Computed values

According to GGA-PBEsol, DyPtBi in F-43m (remark: not the ground state) has a magnetic moment of 1.61 μB/atom. According to AM05, lacunar spinel Mo4AlS8 in No. 216 (remark: doubtful: the smearing may have much effect on the result) has a magnetic moment of 0.00 μB/atom. At the GGA-PBEsol level, FePt3Ni2 in P2/m (+0.8% biaxial strain in the (001) plane) shows a magnetic moment of 0.87 μB/atom. According to GGA-PBEsol, Ni2Cu3 in R-3m (+3% uniaxial strain along [0001]) (remark: doubtful) has a magnetic moment of 0.00 μB/atom. According to revPBE, Co3CdN in No. 221 has a magnetic moment of 0.69 μB/atom. In the lab, PrFeNi4 (alloy, P6/mmm) shows a saturation moment per atom of 1.167 μB (4.2 K, magnetization). At the GGA-PBEsol level, PrFeNi4 in No. 187 shows a magnetic moment of 0.73 μB/atom. According to GGA-PBE, BiVAs2Cl2 in Pm (on the lattice of LuVAs2Cl2) has a magnetic moment of 0.31 μB/atom. At the PBE+D3(BJ) level, 1T-VS2 (in the unit cell of VSe2) shows a magnetic moment of 0.25 μB/atom. According to r²SCAN, Mn2FeCo in Immm has a magnetic moment of 2.72 μB/atom. At the PW91 level, BaPbV2Se6 in No. 187 shows a magnetic moment of 0.17 μB/atom. At the PW91 level, PbVCSn in No. 156 shows a magnetic moment of 0.40 μB/atom. At the GGA-PBE level, Mn3Sn in No. 194 shows a magnetic moment of 1.26 μB/atom. According to LAK, Bi2RuFeO6 in No. 12 (pressure: 3 GPa) has a magnetic moment of 0.60 μB/atom. At the vdW-DF-cx level, MnCo in Pm-3m shows a magnetic moment of 1.99 μB/atom. According to PBE+U, Cs2NaFeF6 in No. 225 has a magnetic moment of 0.50 μB/atom. At the AM05 level, ThFe2 in Fd-3m shows a magnetic moment of 0.97 μB/atom. According to r²SCAN, CdMg2CuO4 in Pm has a magnetic moment of 0.12 μB/atom. At the r²SCAN level, Ba2CaIrO6 in No. 225 (remark: not the ground state) shows a magnetic moment of 0.00 μB/atom. According to PBE+U, KMn2F6 in No. 74 has a magnetic moment of 1.00 μB/atom. Measurements on unstrained MnFe2Si (L21, Fm-3m) find a saturation moment per atom of 0.44 μB (spontaneous magnetisation at 4.2 or 5 K). At the GGA-PBE level, MnFe2Si in R-3m (-3% biaxial strain in the (11-20) plane) (remark: doubtful) shows a magnetic moment of 0.00 μB/atom. According to HSE, Ta5V5N12 in No. 150 has a magnetic moment of 0.10 μB/atom. At the PBEsol+U level, NiCrO4 in No. 63 shows a magnetic moment of 0.33 μB/atom. At the GGA-PBEsol level, SrMnCO2 in No. 47 (-1% [100] uniaxial strain) shows a magnetic moment of 0.00 μB/atom. According to LDA, ThFe2H2 in No. 191 has a magnetic moment of 0.46 μB/atom.